Simulation summary

DFT (r2SCAN) run on D022 MoNi3 (I4/mmm) finished: average volume per atom = 11.6 Å^3/atom; vs lab value: MoNi3 (Pmmn): volume 11.90 Å³/atom (diffraction)
DFT (r2SCAN) run on hexagonal YCu2Si (P6_3/mmc) finished: magnetic moment per atom = 0.00 μB/atom